The As_Sb defect (8-fold site) in In1 Na1 Sb1 [No. 1] (on 1 of 12 sublattice sites) was studied in r²SCAN, where its lattice parameter along the a axis equals 4.463 Å, its unit-cell edge length b equals 5.891 Å, its c equals 7.723 Å, its mean dopant-site bond length (CN = 8) equals 3.034 Å and its volume change per atom equals -1.400 %.

Within r²SCAN, Pd5CuAs [P4/mmm] is found to have a lattice parameter along the a axis of 3.952 Å and a c of 6.810 Å.

Bi3 Se2 Te2 [No. 12] was studied in r²SCAN, where its lattice parameter along the a axis equals 14.39 Å, its unit-cell edge length b equals 4.346 Å, its c equals 7.610 Å, its D_calc equals 7.279 g/cc, its mean distance to the closest neighbouring atom equals 2.963 Å and its angle between the a and c axes of the conventional cell equals 94.65 deg.

Within r²SCAN, Co2 Fe1 [No. 123] is found to have a lattice parameter along the a axis of 2.823 Å and a c of 8.479 Å.

Within r²SCAN, ScRhAs [P-62m] is found to have a lattice parameter along the a axis of 6.599 Å, a c of 3.897 Å, a D_calc of 7.551 g/cc, a mean distance to the closest neighbouring atom of 2.611 Å and a shortest interatomic distance d_min of 2.530 Å.

Within r²SCAN, the In_Ga defect (next to 2 As and 2 P) in Al4 As3 Ga2 P3 [No. 25] (on 1 of 4 sublattice sites) is found to have a lattice parameter along the a axis of 3.971 Å, a unit-cell edge length b of 3.967 Å, a c of 16.79 Å, a mean dopant-site bond length (CN = 4) of 2.560 Å and a volume change per atom of 1.914 %.

CrFe5Ni6 [C2/m] was studied in PBEsol (remark: doubtful), where its lattice parameter along the a axis equals 12.13 Å, its unit-cell edge length b equals 4.904 Å, its c equals 4.338 Å, its D_calc equals 8.801 g/cc, its mean distance to the closest neighbouring atom equals 2.441 Å and its angle between the a and c axes of the conventional cell equals 91.72 deg.

Within r²SCAN, the Hg_Zn defect (12-fold site) in Ba1 Si2 Zn6 [No. 123] (on 1 of 24 sublattice sites) is found to have a lattice parameter along the a axis of 4.183 Å, a c of 9.357 Å, a mean dopant-site bond length (CN = 12) of 2.891 Å and a volume change per atom of 1.276 %.

Within PBEsol, the Ta_Ca defect in Ca1 Co4 La1 [No. 216] (on 1 of 4 sublattice sites) is found to have a lattice parameter along the a axis of 7.053 Å, a mean dopant-site bond length (CN = 16) of 2.865 Å and a volume change per atom of -2.165 %.

Within r²SCAN, Mg1 Na1 Sb1 [No. 129] is found to have a lattice parameter along the a axis of 4.640 Å and a c of 7.641 Å. Measurements on it find a = 4.653 Å.

Within r²SCAN, the Au_Cd defect in Cd3 Hg1 S4 [No. 215] (on 1 of 12 sublattice sites) is found to have a lattice parameter along the a axis of 5.883 Å, a mean dopant-site bond length (CN = 4) of 2.477 Å and a volume change per atom of -0.858 %.

The Zr_Hf defect in Ag1 Hf1 Pd2 [No. 123] (on 1 of 8 sublattice sites) was studied in r²SCAN, where its lattice parameter along the a axis equals 3.415 Å, its c equals 5.795 Å, its mean dopant-site bond length (CN = 10) equals 2.837 Å and its volume change per atom equals 0.218 %.

The Pb_Bi defect in Bi1 Cs1 O2 [No. 15] (on 1 of 8 sublattice sites) was studied in HSE06, where its lattice parameter along the a axis equals 8.395 Å, its unit-cell edge length b equals 9.683 Å, its c equals 5.999 Å, its mean dopant-site bond length (CN = 4) equals 2.213 Å and its volume change per atom equals 0.347 %.

Within r²SCAN, In1 La4 Rh1 [No. 15] is found to have a lattice parameter along the a axis of 9.019 Å, a unit-cell edge length b of 14.63 Å, a c of 6.256 Å, a D_calc of 6.871 g/cc, a mean distance to the closest neighbouring atom of 3.035 Å and an angle between the a and c axes of the conventional cell of 115.1 deg.

Within r²SCAN, the Cd_Ag defect (next to 10 Ag) in Ag5 Sc1 [No. 123] (on 1 of 20 sublattice sites) is found to have a lattice parameter along the a axis of 3.451 Å, a c of 9.178 Å, a mean dopant-site bond length (CN = 10) of 2.908 Å and a volume change per atom of 0.569 %.

Rh5In6 [Immm] was studied in r²SCAN, where its lattice parameter along the a axis equals 4.545 Å, its unit-cell edge length b equals 6.253 Å, its c equals 13.63 Å, its D_calc equals 10.31 g/cc, its mean distance to the closest neighbouring atom equals 2.745 Å and its shortest interatomic distance d_min equals 2.739 Å.

Cd1 Mg2 O4 Zn1 [No. 123] was studied in r²SCAN, where its lattice parameter along the a axis equals 4.393 Å and its c equals 8.753 Å.

Within PBEsol, the F_O defect in copper aluminate (CuAl2O4) [No. 227] (on 1 of 16 sublattice sites) is found to have a lattice parameter along the a axis of 8.113 Å, a mean dopant-site bond length (CN = 4) of 2.116 Å and a volume change per atom of 1.215 %.

Within PBEsol, SrAgBi [R-3m] is found to have a lattice parameter along the a axis of 5.019 Å, a c of 24.04 Å, a D_calc of 7.684 g/cc, a mean distance to the closest neighbouring atom of 3.123 Å and a shortest interatomic distance d_min of 3.034 Å.

Within r²SCAN, HgZn5S5Se [P3m1] is found to have a lattice parameter along the a axis of 3.888 Å and a c of 19.32 Å.

Within r²SCAN, the Ge_Bi defect in Bi1 O2 Y2 [No. 139] (on 1 of 5 sublattice sites) is found to have a lattice parameter along the a axis of 3.842 Å, a c of 13.54 Å, a mean dopant-site bond length (CN = 20) of 3.725 Å and a volume change per atom of -1.018 %.

Nb1 Si8 W3 [No. 123] was studied in r²SCAN, where its lattice parameter along the a axis equals 3.221 Å and its c equals 15.83 Å.

Within HSE06, Pb3 Se2 Te1 [No. 10] is found to have a lattice parameter along the a axis of 7.703 Å, a unit-cell edge length b of 4.447 Å, a c of 10.90 Å, a D_calc of 8.070 g/cc, a mean distance to the closest neighbouring atom of 3.118 Å and an angle between the a and c axes of the conventional cell of 90.03 deg.

Within r2SCAN+D3(BJ), the In_Sn defect (site 2 of 4) in S6 Se4 Sn4 Ta1 [No. 156] (on 1 of 12 sublattice sites) is found to have a lattice parameter along the a axis of 3.664 Å, a c of 30.12 Å, a mean dopant-site bond length (CN = 6) of 2.616 Å and a volume change per atom of -0.642 %.

Within PBEsol, the Co_Fe defect in Fe1 Ni1 Pt2 [No. 123] (Co doping level: 12.5%) is found to have a lattice parameter along the a axis of 3.811 Å, a c of 3.624 Å, a mean dopant-site bond length (CN = 12) of 2.648 Å and a volume change per atom of -0.321 %.

Within PBEsol, Ge2 O6 Sn1 Zn1 [No. 15] is found to have a lattice parameter along the a axis of 10.93 Å, a unit-cell edge length b of 10.16 Å, a c of 5.615 Å, a D_calc of 4.804 g/cc, a mean distance to the closest neighbouring atom of 1.808 Å and an angle between the a and c axes of the conventional cell of 109.5 deg.

Within PBEsol, FeB-type manganese monoboride is found to have a lattice parameter along the a axis of 5.363 Å, a unit-cell edge length b of 2.963 Å, a c of 4.071 Å, a D_calc of 6.752 g/cc, a mean distance to the closest neighbouring atom of 1.969 Å and a mean Mn–neighbor distance (7 nearest neighbors) of 2.154 Å. Experiment gives MnB (Pnma) a = 5.563, b = 2.977, c = 4.147 Å (300 K, diffraction, on the paper's own axes) and a density of 6.12 g/cm³ (288 K).

The Cs_Sr defect in O6 Ru2 Sr1 [No. 162] (Cs doping level: 12.5%) was studied in r²SCAN, where its lattice parameter along the a axis equals 5.267 Å, its c equals 5.204 Å, its mean dopant-site bond length (CN = 6) equals 2.727 Å and its volume change per atom equals 2.115 %.

The Te_Bi defect in Bi2 K4 Zn1 [No. 20] (on 1 of 8 sublattice sites) was studied in r²SCAN, where its lattice parameter along the a axis equals 6.375 Å, its unit-cell edge length b equals 10.44 Å, its c equals 17.32 Å, its mean shortest interatomic distance from the doping site equals 2.709 Å and its volume change per atom equals -0.086 %.

The C_S defect in Bi2 La3 S1 [No. 164] (on 1 of 4 sublattice sites) was studied in r²SCAN, where its lattice parameter along the a axis equals 4.502 Å, its c equals 11.08 Å, its mean dopant-site bond length (CN = 6) equals 2.860 Å and its volume change per atom equals -1.363 %.

Within r²SCAN, Ga1 In6 Sb7 [No. 12] is found to have a lattice parameter along the a axis of 13.99 Å, a unit-cell edge length b of 4.278 Å and a c of 12.94 Å.

Within r²SCAN, the In_Al defect (5-fold site) in Ag2 Al2 Y1 [No. 67] (on 1 of 12 sublattice sites) is found to have a lattice parameter along the a axis of 6.036 Å, a unit-cell edge length b of 6.077 Å, a c of 10.93 Å, a mean dopant-site bond length (CN = 5) of 2.719 Å and a volume change per atom of 1.432 %.